Task: estimate the DFT-PBEsol result for Y6Zn4GaSn [C2/m].
Answer: atomic volume 22.5 A^3/atom

Q: What does r2SCAN+rVV10+SOC give for hexagonal GeO [P63mc, hexagonal]?
A: The atomic volume is 15.7 A^3/atom.

Task: estimate the PET-OMAD-S (machine-learned potential) result for rhombohedral ordered Mg0.25Cd0.75S [R3m, rhombohedral] (-3% biaxial strain in the (10-10) plane).
Answer: atomic volume 23.5 A^3/atom

Q: What does rigid-ion Morse (force field) give for orthorhombic Ba3O7Sn2 [Cmmm, orthorhombic] (-1% biaxial strain in the (001) plane)?
A: The atomic volume is 14.8 A^3/atom.

Q: What does r2SCAN+D3(BJ) give for monoclinic SbScSe2Te [Cm, monoclinic]?
A: The atomic volume is 27.9 A^3/atom.

Task: estimate the DFT-r2SCAN result for triclinic LiC2HO2 [P-1, triclinic] (-1.5% uniaxial strain along [100]).
Answer: atomic volume 9.6 A^3/atom
As measured, unstrained LiC2HO2 (P-1) has a volume of 9.79 Å³/atom (120 K, diffraction).

Task: estimate the PET-OMAD-S (machine-learned potential) result for γ-N4Si3 (+0.8% uniaxial strain along [001]).
Answer: atomic volume 8.3 A^3/atom
When unstrained N4Si3 (P63/m) is measured, the volume is 10.42 Å³/atom (diffraction).

Q: What does DFT (LDA) give for trigonal Cs2F6LiRh [P-3m1, trigonal]?
A: The atomic volume is 15.6 A^3/atom.